Simulation summary

crystal & symmetry & system & expt. & method & remark & cell volume per atom [Å^3/atom] \\
\hline
VS & Cm & - & VS (P63/mmc): volume = 14.21 Å³/atom (diffraction) & PET-OMat-S (machine-learned potential) & - & 14 \\
Ta3W2V & P4/mmm & - & - & DFT (PBEsol) & - & 16 \\
orthorhombic Cs2TlCl3 & Immm, No. 71 & (001) in-plane biaxial strain of +1.5% & - & hybrid DFT (HSE06) & - & 41 \\
cubic LiF & Fm-3m, No. 225 & (110) in-plane biaxial strain of -0.8% & unstrained LiF (Fm-3m): volume = 8.17 Å³/atom (diffraction) & DFT-LDA & - & 8 \\
tetragonal Pt2RhAl & P4/mmm, No. 123 & - & - & HISS & - & 14 \\
tetragonal RuAl2 & I4/mmm, No. 139 & - & - & DFT (r2SCAN) & - & 14 \\
monoclinic ordered Ag2Si0.5Ge0.5Se3 & Cm, No. 8 & - & - & PBE0 & - & 25 \\
orthorhombic ordered Zn0.5Cd0.5Cl2 & P2221, No. 17 & - & - & DFT (PBEsol) & doubtful: two programs disagree under PBEsol & 28 \\